DFT results

DFT (PBE) run on alpha-GeTe (R3m) finished: calculated band gap = 0.6 eV [lab value: optical gap = 0.8 eV (crystalline, approximate absorption edge, probably Burstein-shifted above the true gap)]
B3LYP run on zinc blende aluminum phosphide (F-43m) finished: calculated band gap = 3.0 eV [lab value: band gap = 2.45 eV (300 K)]
DFT (PBE) run on In2AlN3 (I-4m2) finished: calculated band gap = 0.4 eV
DFT (PBE) run on Cs2NaInF6 (Fm-3m) finished: calculated band gap = 5.4 eV
HSE03 run on rock salt lithium chloride finished: calculated band gap = 7.7 eV [lab value: band gap = 9.5 eV (approximate, exciton absorption not clearly separated, optical absorption)]
HSE06@PBE run on chalcopyrite lithium gallium telluride, under 1 GPa finished: calculated band gap = 2.3 eV [lab value: LiGaTe2 (I-42d) at ambient pressure: band gap = 2.41 eV]
SCAN run on gallium nitride, (0001) plane strained biaxially by -1% finished: calculated band gap = 2.3 eV [lab value: unstrained GaN (hexagonal, P63mc): band gap = 3.5 eV (0 K)]
DFT (r2SCAN) run on NaNCO (R3m), (0001) plane strained biaxially by +2.4% finished: calculated band gap = 4.9 eV